Q: What does r2SCAN give for In₃Mn₃V₂O₁₄ (indium manganese vanadium oxide) (P31m)?
A: The theoretical band gap on the k-point mesh, which may exceed the true gap (0 if below 0.1 eV) is 0.00 eV.

Task: estimate the LAK result for Pb₇S₄Se₃ (R3̄m) (remark: doubtful: it includes the strain energy of another functional's geometry).
Answer: E_form -0.68 eV per atom

Task: estimate the HSE06@PBE result for LiRhO₂ (lithium rhodium oxide) (R3̄m).
Answer: theoretical energy gap 2.28 eV

Q: What does LDA give for Al₃Ta₃N₈ (aluminum tantalum nitride) (P6̄) (at 5 GPa)?
A: The volume change is -2.969 %.

Task: estimate the SevenNet-l3i5 (machine-learned potential) result for Pb2ZrNbO6 (P4mm).
Answer: softest optical mode frequency at q = 0 (negative if unstable) -59.23 1/cm

Task: estimate the PBE result for ZrVSiGe (Pmm2).
Answer: cell volume per atom 16.6 A^3/atom

Task: estimate the PBEsol result for ordered Zn₀.₅Cd₀.₅SiO₃ (Cm) (ε_biax = +0.75% in the (010) plane) (remark: doubtful).
Answer: directional harmonic mean hole mass ⟨1/m_h*⟩⁻¹ 0.842 mₑ

Experiment gives AlAs (F-43m) a shear modulus of 44 GPa and a Young's modulus of 116 GPa.
Q: What does SevenNet-0 (machine-learned potential) give for wurtzite aluminum arsenide?
A: The G_Hill is 33.87 GPa, the VRH-averaged elastic modulus E is 87.03 GPa, the C11 is 114.7 GPa, the C12 is 48.85 GPa, the C13 is 38.47 GPa and the C33 is 125.6 GPa.

Task: estimate the RPBE result for ordered AlAs₀.₅Sb₀.₅ (Pmn2₁).
Answer: effective mass of electrons 0.36 mₑ

Task: estimate the PBE result for Mg₆ZnO₇ (magnesium zinc oxide) (R3̄m) (ε_biax = +1% in the (112̄0) plane).
Answer: effective mass of electrons 0.41 mₑ

Task: estimate the PBE+U result for La₂Cr₂GeO₉ (C2/m).
Answer: largest atomic spin magnetic moment 2.480 μB

As measured, BiI (C2/m) has a volume of 39.31 Å³/atom (diffraction).
Task: estimate the PBE+D3(BJ) result for α-bismuth monoiodide (C2/m) (initial space group C2/m, form 2).
Answer: cell volume per atom 39.1 A^3/atom

Q: What does PBE give for CuBiO2 (P4mm) (at 4 GPa)?
A: The cell volume per atom is 14.3 A^3/atom.

Q: What does PBE0 give for SrCaAsCl (Pmmm)?
A: The theoretical energy gap is 1.40 eV.

Q: What does SevenNet-l3i5 (machine-learned potential) give for BaMnCu2 (P4/mmm)?
A: The C44 is 37.70 GPa and the Hill-averaged Poisson ratio is 0.240.

Task: estimate the vdW-DF-C09 result for GeSi₂O₆ (C2).
Answer: theoretical energy gap 4.36 eV

Task: estimate the PBEsol result for VNb₂CN₂ (P6̄m2).
Answer: cell volume per atom 10.1 A^3/atom

Q: What does WC give for SrPbZrHfO₆ (I4̄)?
A: The theoretical energy gap is 3.29 eV.

Q: What does MS2 give for Fe₂C (diiron carbide) (Pnnm) (ISPIN = 1)?
A: The DOS within ~0.2 eV of E_F is 1.469 states/eV per atom.

Experimentally, NiO (Fm-3m) has a shear modulus of 84 GPa (298 K, fully dense), a Young's modulus of 231.9 GPa (single crystal, 298 K), a C11 of 270 GPa, a C12 of 125 GPa (298 K, ultrasonic), a C44 of 105 GPa (298 K, ultrasonic) and an ordered moment of 2 μB (rock salt, for Ni).
Q: What does PBE+U give for cubic nickel monoxide (remark: not the ground state)?
A: The G_Hill is 97.81 GPa, the VRH-averaged elastic modulus E is 248.9 GPa, the C11 is 323.9 GPa, the C12 is 111.1 GPa, the C44 is 92.50 GPa and the largest atomic spin magnetic moment is 1.815 μB.

Task: estimate the PBE result for Ca₅As₃H (P6₃/mcm) (ε_biax = -2% in the (0001) plane) (remark: doubtful).
Answer: effective mass of electrons 0.78 mₑ

Q: What does GLLB-SC give for YScGaN3 (P3m1) (+1.5% biaxial strain in the (0001) plane)?
A: The effective mass of electrons is 0.45 mₑ.

Task: estimate the MACE-MPA-0 (machine-learned potential) result for CdAlGaS₄ (cadmium aluminum gallium sulfide) (I4̄) (ε_biax = -3% in the (110) plane).
Answer: cell volume per atom 22.5 A^3/atom

Q: What does MACE-MPA-0 (machine-learned potential) give for MgZn4O5 (I-4m2) (+1% biaxial strain in the (110) plane)?
A: The energy relative to the unstrained structure is 0.812 meV/atom and the mean in-plane stress (negative in compression) is 1.036 GPa.

Q: What does AM05 give for InBN₂ (R3m)?
A: The directional harmonic mean hole mass ⟨1/m_h*⟩⁻¹ is 0.343 mₑ.

Task: estimate the r2SCAN+rVV10 result for black arsenic (remark: doubtful: it relaxed to a cell whose proportions differ from the given one's by over 8%).
Answer: softest optical mode frequency at q = 0 (negative if unstable) 55.49 1/cm

In the lab, CuO (C2/c) at ambient pressure shows a volume of 9.85 Å³/atom (diffraction).
Q: What does PET-MAD-S 1.6 (machine-learned potential) give for NaCl-type copper(II) oxide (at 8 GPa)?
A: The cell volume per atom is 8.8 A^3/atom.

Task: estimate the PBEsol result for ordered MgS₀.₇₅Te₀.₂₅ (Pm) (+2.25% [010] uniaxial strain, lateral dimensions fixed).
Answer: theoretical energy gap 2.03 eV

Task: estimate the PBEsol result for GeC (germanium carbide) (R3m).
Answer: E_form 0.36 eV per atom

Task: estimate the PBE result for a 2D form of Sn₃ZnO₄ (tin zinc oxide) (remark: doubtful).
Answer: VBM depth below vacuum 5.32 eV

Measurements on unstrained BaTiO3 (P4mm) find a smallest direct gap of 3.05 eV (298 K, optical absorption).
Task: estimate the r2SCAN result for orthorhombic barium titanium oxide (under uniaxial strain of -2.4% in the [100] direction).
Answer: theoretical minimum vertical band gap 3.688 eV

Q: What does PBE give for ordered Hf₀.₅Zr₀.₅GeO₄ (I4̄)?
A: The effective mass of electrons is 0.77 mₑ.